{"compound": "dinickel boride (Ni2B)", "space_group": "I4/mcm", "system": "under 4.5 GPa", "method": "PET-MAD-S 1.6 (machine-learned potential)", "remark": "without LO-TO splitting", "highest optical phonon frequency at Γ [1/cm]": 501}
{"compound": "YZnGa", "space_group": "P6_3mc", "system": "under 12 GPa", "method": "DFT (r2SCAN)", "remark": "without LO-TO splitting", "highest optical phonon frequency at Γ [1/cm]": 255}
{"compound": "AuCu3Zn4", "space_group": "P4/mmm", "system": "sheared by +1.5% between the [100] and [001] axes", "method": "PET-OMat-S (machine-learned potential)", "remark": "without LO-TO splitting", "highest optical phonon frequency at Γ [1/cm]": 200}
{"compound": "Ba4PtP", "space_group": "P2/m", "system": "-1% (010) biaxial strain", "method": "MACE-MPA-0 (machine-learned potential)", "remark": "without LO-TO splitting", "highest optical phonon frequency at Γ [1/cm]": 185}
{"compound": "SrCaBi4O8", "space_group": "Cm", "system": "+1.2% (100) biaxial strain", "method": "r²SCAN+D3(BJ)", "remark": "without LO-TO splitting", "highest optical phonon frequency at Γ [1/cm]": 686}
{"compound": "MgZr3N", "space_group": "Pmmm", "system": "at 8 GPa", "method": "DFT (PBEsol)", "remark": "without LO-TO splitting", "highest optical phonon frequency at Γ [1/cm]": 619}
{"compound": "Fe2Al3Ga", "space_group": "C2", "system": "+1% biaxial strain in the (001) plane, other dimensions held", "method": "CHGNet 0.3.0 (machine-learned potential)", "remark": "without LO-TO splitting", "highest optical phonon frequency at Γ [1/cm]": 368}
{"compound": "WRuAl2", "space_group": "Amm2", "method": "PET-OMat-S (machine-learned potential)", "remark": "without LO-TO splitting", "highest optical phonon frequency at Γ [1/cm]": 393}
{"compound": "Y2PSb", "space_group": "P4/mmm", "method": "DFT (PBEsol)", "remark": "without LO-TO splitting", "highest optical phonon frequency at Γ [1/cm]": 222}
{"compound": "boron phosphide (BP)", "space_group": "P6_3/mmc", "system": "under 2 GPa", "expt.": "BP (zinc blende, F-43m) at ambient pressure: highest zone-centre phonon 794 cm⁻¹ (300 K, Raman scattering)", "method": "GFN1-xTB (tight binding)", "remark": "doubtful: it relaxed to a cell whose proportions differ from the given one's by over 8%; without LO-TO splitting", "highest optical phonon frequency at Γ [1/cm]": 324}
{"compound": "indium vanadate-V", "system": "-0.75% (100) biaxial strain", "expt.": "unstrained InVO4 (Cmcm): highest zone-centre phonon 918 cm⁻¹ (Raman)", "method": "DFT (r2SCAN)", "remark": "without LO-TO splitting", "highest optical phonon frequency at Γ [1/cm]": 831}
{"compound": "BiAuF6", "space_group": "Fm-3m", "method": "DFT (r2SCAN)", "remark": "doubtful: a missing or small moment may come from starting with too little spin, or none; without LO-TO splitting", "highest optical phonon frequency at Γ [1/cm]": 401}
{"compound": "La2GaTe", "space_group": "P4/mmm", "method": "PET-OMat-S (machine-learned potential)", "remark": "without LO-TO splitting", "highest optical phonon frequency at Γ [1/cm]": 149}
{"compound": "Cd3ZnSe4", "space_group": "R3m", "method": "HSEsol", "remark": "without LO-TO splitting", "highest optical phonon frequency at Γ [1/cm]": 229}
{"compound": "β-white phosphorus", "system": "under 1 GPa", "expt.": "P (orthorhombic A17 black phosphorus, Cmce) at ambient pressure: highest zone-centre phonon 467 cm⁻¹ (Raman)", "method": "PET-MAD-S 1.6+D3(BJ) (machine-learned potential)", "remark": "without LO-TO splitting", "highest optical phonon frequency at Γ [1/cm]": 625}
{"compound": "Sc3ZrSn2", "space_group": "P-4m2", "method": "PET-OMAD-S (machine-learned potential)", "remark": "without LO-TO splitting", "highest optical phonon frequency at Γ [1/cm]": 250}
{"compound": "Sr2MnPbTe4", "space_group": "P2/m", "system": "with the lattice vectors of Sr2CaPbTe4", "method": "DFT (r2SCAN)", "remark": "without LO-TO splitting", "highest optical phonon frequency at Γ [1/cm]": 135}
{"compound": "KScO2", "space_group": "P6_3/mmc", "method": "r²SCAN+D3(BJ)-ATM", "remark": "without LO-TO splitting", "highest optical phonon frequency at Γ [1/cm]": 619}
{"compound": "LaRu2Zn3", "space_group": "P6/mmm", "method": "DFT (PBEsol)", "remark": "without LO-TO splitting", "highest optical phonon frequency at Γ [1/cm]": 261}
{"compound": "Zr4TiIn", "space_group": "P4/mmm", "method": "DFT (PBEsol)", "remark": "without LO-TO splitting", "highest optical phonon frequency at Γ [1/cm]": 227}
{"compound": "β-selenium dioxide", "system": "(001)-plane biaxial strain: +1.6%, cell clamped out of plane", "method": "r²SCAN+D3(BJ)", "remark": "without LO-TO splitting", "highest optical phonon frequency at Γ [1/cm]": 937}
{"compound": "K2NiBr5", "space_group": "I4mm", "method": "DFT (PBEsol)", "remark": "without LO-TO splitting", "highest optical phonon frequency at Γ [1/cm]": 283}
{"compound": "AgCu", "space_group": "Pm-3m", "system": "with the lattice vectors of PdCu", "method": "DFT (PBEsol)", "remark": "without LO-TO splitting", "highest optical phonon frequency at Γ [1/cm]": 236}
{"compound": "Ga2GeS", "space_group": "I-42d", "method": "DFT (PBEsol)", "remark": "without LO-TO splitting", "highest optical phonon frequency at Γ [1/cm]": 291}